In the lab, Nb3Sb (Pm-3n) shows a volume of 18.24 Å³/atom (diffraction).
Task: estimate the r2SCAN meta-GGA result for Cr3Si-type Nb3Sb.
Answer: atomic volume 18.4 Å³/atom

Q: What does r2SCAN+U give for Sr3NiTa2O9 in P-3m1?
A: The largest local moment is 1.72 Bohr magnetons, the magnetic polarization J is 0.00 T and the energy change from FM to the most stable non-FM ordering is -1 meV per magnetic atom.

Task: estimate the r2SCAN meta-GGA result for MgNi(CN)2 in R-3m.
Answer: atomic volume 11.8 Å³/atom

In the lab, V3O5 (low-temperature phase, P2/c) shows a density of 4.72 g/cm³ (298 K, calculated from X-ray cell).
Task: estimate the r2SCAN+U result for trivanadium pentoxide (V3O5) in Cmc2_1.
Answer: volumetric mass density 4.33 g/cm3 and energy above the convex hull of competing phases 17 meV/atom